DFT results

DFT (r2SCAN) gives ThScGe2 in Pmmn an atomic volume of 23 A^3/atom.

DFT (r2SCAN) gives RbV3Mo2O14 in Cm an atomic volume of 16 A^3/atom.

DFT (r2SCAN) gives Ir2B3 in P63/mmc an atomic volume of 10 A^3/atom.

r2SCANh predicts that LiGaTi2O6 in R3 has an atomic volume of 10 A^3/atom.

r2SCAN+U gives Lu7BiMo4O24 in P1 an atomic volume of 12 A^3/atom.

r2SCAN+rVV10 predicts that Ti5BeSb3 in P63/mcm (spin-unpolarized) has an atomic volume of 17 A^3/atom.

DFT (r2SCAN) predicts that cubic Hf3N4 in I-43d has an atomic volume of 11 A^3/atom. In the lab, it shows a volume of 10.75 Å³/atom (diffraction).

optB86b-vdW predicts that CdI2-type GeS2 has an atomic volume of 20 A^3/atom. Measurements on GeS2 (I-42d) find a volume of 22.88 Å³/atom (diffraction).